First-principles data

formula; space group; system; theory; remark; result; experiment
roquesite (CuInS2); -; uniaxially strained by +3% along [100]; PET-MAD-S 1.6 (machine-learned potential); -; volume 21.3 Å³ per atom; unstrained CuInS2 (I-42d): volume 21.20 Å³/atom (diffraction)
PdNiCuSb; Pmmm; -; r2SCAN; -; "density 10.10 g/cm³; mean distance to the nearest neighbour 2.668 Å; lattice constant a 3.756 Å; lattice constant b 3.789 Å; lattice constant c 4.049 Å; mean distance from the Sb site to its 12 nearest neighbours 2.734 Å"; -
AgAlZrSe4; I-4; -; PBEsol; -; formation energy -0.73 eV per atom; -
B3 BeSe; -; -; HSE06; -; "theoretical smallest direct gap 5.478 eV; hole mass (harmonic mean over directions) 0.351 m_e"; smallest direct gap 5.5 eV (zincblende, direct gap at zone centre)
MgLa3Ru; Pm-3m; using the MgLa3Fe cell parameters; r2SCAN; -; "mean distance to the nearest neighbour 2.889 Å; mean distance from the Ru site to its 6 nearest neighbours 2.668 Å"; -
Mg2ZnHg4Te7; R3m; -; AM05; -; theoretical band gap 0.19 eV; -
Li2BeSnSe4; I-4; under an applied pressure of 1.5 GPa; PBEsol; -; theoretical band gap 1.89 eV; -
IrNi; Pm-3m; -; HSE06; -; theoretical band gap 0.00 eV; -
MgSnF6; P312; -; PET-MAD-S 1.6 (machine-learned potential); without LO-TO splitting; highest zone-center phonon frequency 600 cm⁻¹; -
Mn7Ni; Pmmm; +4.5% biaxial (001) strain at constant perpendicular cell length; SevenNet-0 (machine-learned potential); -; "energy relative to the unstrained cell 58.10 meV/atom; mean in-plane stress, positive in tension 17.17 GPa"; -
Sc2MnCuC; P4/mmm; -; r2SCAN; "not the ground state; doubtful"; lowest optical phonon at the zone centre (negative if imaginary) 75.26 cm⁻¹; -
Al4C2SSe; I-4; -; optB88-vdW; -; mean electron effective mass 0.32 electron masses; -
MgSe2; Pa-3; using the MgTe2 cell parameters; HSE06@PBE; -; theoretical band gap 2.27 eV; -
VPd6Au2; C2/m; -; HSE12s; -; net magnetic moment 0.39 μB per atom; -
Sr2PdPtAu2Al4; Amm2; -; mTASK; -; density of states within about 0.2 eV of the Fermi level 0.436 states/eV per atom; -
PbHgZnSe3; P3m1; -; r2SCAN; -; formation energy -0.45 eV per atom; -
quaternary Heusler MnFeCoGa; F-43m; +1.5% biaxial strain in the (001) plane; PBEsol; -; theoretical band gap 0.00 eV; -
SrCd4Ge3; P4/mmm; -; r²SCAN+D3(BJ); -; volume 23.2 Å³ per atom; -
TaSi3C4; Amm2; under an applied pressure of 6 GPa; HSE06; -; density of states within about 0.2 eV of the Fermi level 0.182 states/eV per atom; -
SnGeSSe3; P21/m; biaxially strained by +3% in the (100) plane; mBJ; -; theoretical band gap 0.88 eV; -
CdZn5S4Te2; R3; -; DD-r²SCANH; -; theoretical smallest direct gap 2.461 eV; -
CaYAg2Ga4; Amm2; uniaxially strained by -3% along [100]; OFR2; -; theoretical band gap 0.00 eV; -
LiAlSiGeO6; P2; +1% biaxial strain in the (010) plane; PBE0; -; theoretical band gap 6.99 eV; -
SrPbTeO6; P312; using the SrSnTeO6 cell parameters; HSE06; -; theoretical smallest direct gap 3.957 eV; -
BaAu2AlGa; Pmm2; -; SCAN; -; density of states within about 0.2 eV of the Fermi level 0.547 states/eV per atom; -
CaMnIrGe2; I-4m2; -; LDA; -; bulk modulus 125 GPa; -
Mg2Cd3Se4Te; Imm2; -; r2SCAN; -; volume 29.1 Å³ per atom; -
Mg2Zn4Se5S; P1; -; vdW-DF; -; theoretical smallest direct gap 1.923 eV; -
Co5Al; P-62m; under an applied pressure of 2 GPa; PBEsol; -; "density of states within about 0.2 eV of the Fermi level 1.272 states/eV per atom; spin polarisation near the Fermi level -63.18 %; largest spin moment on one atom 1.373 μB; magnetocrystalline anisotropy (positive for an easy axis) 0.001 meV/atom; magnetocrystalline anisotropy per volume (positive for an easy axis) 0.013 MJ/m³; orbital moment of the most magnetic element 0.066 μB"; -
LaCo2P; Cmmm; spin polarization neglected; PBEsol; -; "density of states within about 0.4 eV of the Fermi level 0.829 states/eV per atom; energy relative to the ferromagnetic start 1.56 meV per Co atom"; -
CuPtNi2Al2; Amm2; uniaxially strained by -1.6% along [001]; SCAN+rVV10; -; density of states within about 0.2 eV of the Fermi level 0.395 states/eV per atom; -
BaYMn4P4; P4/mmm; -; SevenNet-l3i5 (machine-learned potential); -; formation energy -0.88 eV per atom; -